Calculated properties

[vdW-DF-C09] monoclinic ordered Ba0.5Sr0.5TiO3 [No. 6], pressurized to 6 GPa: CBM effective mass = 0.53 mₑ
[MACE-MPA-0+D3(BJ) (machine-learned potential)] tetragonal Ge [No. 139]: volume per atom = 24.4 Å³ per atom [expt.: Ge (Fd-3m): volume = 22.63 Å³/atom (298 K, diffraction)]
[r²SCAN] trigonal GeC [No. 156], biaxial ε∥ = -1.5%, (0001) plane: CBM effective mass = 0.71 mₑ
[PBEsol] tetragonal MnAu2 [No. 139], biaxial ε∥ = +2.4%, (001) plane: electronic density of states near the Fermi level (within about 0.2 eV) = 0.339 states/eV per atom, ⟨vF⟩ = 7.638 10⁵ m/s, spin polarisation near the Fermi level = -6.59 %, maximum local spin moment = 3.717 Bohr magnetons, strain energy = 8.047 meV/atom, half-trace of the in-plane stress tensor (compression negative) = 3.586 GPa [expt.: unstrained MnAu2 (CaC2 type, I4/mmm): ordered moment = 3 μB (for Mn)]
[PBE] trigonal Li2MnF6 [No. 163]: calculated band-gap energy = 2.45 eV
[PBE+D3(BJ)] Mo3SnS4Se4 [Pmm2]: longest Se bond length in the first coordination shell = 2.719 angstrom
[PET-OMAD-S (machine-learned potential)] tetragonal TaNb2C3 [No. 139]: VRH shear modulus G = 146.7 GPa, Young's modulus (Voigt–Reuss–Hill average) = 375.9 GPa, single-crystal elastic constant C11 = 467.9 GPa, single-crystal elastic constant C12 = 255.9 GPa, single-crystal elastic constant C13 = 141.2 GPa, single-crystal elastic constant C33 = 571.3 GPa
[PBE] tetragonal Ba2CrNiO6 [No. 123]: volumetric mass density = 6.109 g/cm^3, average nearest-neighbor distance ⟨dNN⟩ = 2.048 angstrom, lattice parameter a = 3.832 angstrom, unit cell dimension c = 8.909 angstrom, mean distance between the chromium site and the 6 closest atoms = 1.875 angstrom
[PET-OMAD-S (machine-learned potential)] Heusler TiFe2Sn [Fm-3m], -1.5% biaxial strain in the (001) plane, other dimensions held: strain energy = 8.743 meV/atom, half-trace of the in-plane stress tensor (compression negative) = -7.297 GPa
[r²SCAN] monoclinic ordered Ta0.4Nb0.6P [No. 12]: volume per atom = 16.3 Å³ per atom
[PBEsol] monoclinic CrMnB8 [No. 12], biaxial ε∥ = +1%, (001) plane: electronic density of states near the Fermi level (within about 0.2 eV) = 0.184 states/eV per atom, spin polarisation near the Fermi level = 31.08 %, maximum local spin moment = 0.553 Bohr magnetons, strain energy = 2.460 meV/atom, half-trace of the in-plane stress tensor (compression negative) = 5.851 GPa
[MACE-MPA-0 (machine-learned potential)] trigonal TiCo2Al3 [No. 164]: VRH shear modulus G = 46.00 GPa, Young's modulus (Voigt–Reuss–Hill average) = 120.8 GPa, single-crystal elastic constant C11 = 187.4 GPa, single-crystal elastic constant C12 = 75.08 GPa, single-crystal elastic constant C13 = 53.65 GPa, single-crystal elastic constant C33 = 232.4 GPa
[PET-OMat-S (machine-learned potential)] wurtzite GaSb [P63mc], +2% biaxial strain in the (10-10) plane, other dimensions held (remark: without LO-TO splitting): highest phonon wavenumber at q = 0 (without LO–TO splitting) = 201 1/cm [expt.: GaSb (F-43m): highest zone-centre phonon = 226 cm⁻¹ (by Raman scattering, on a bulk sample)]
[PBEsol] hexagonal Hf6VSiC4 [No. 187]: net magnetization = 0.09 μB/atom
[PBE+D3(BJ)] tetragonal ordered AlAs0.5P0.5 [No. 115], [001] axis strained uniaxially by +3%: volume per atom = 21.7 Å³ per atom
[LDA] monoclinic ordered PbS0.75Te0.25 [No. 9], ordered P1 structure with 42% unlike-atom pairs (remark: doubtful: it includes the strain energy of another functional's geometry): E_f = -0.49 eV atom⁻¹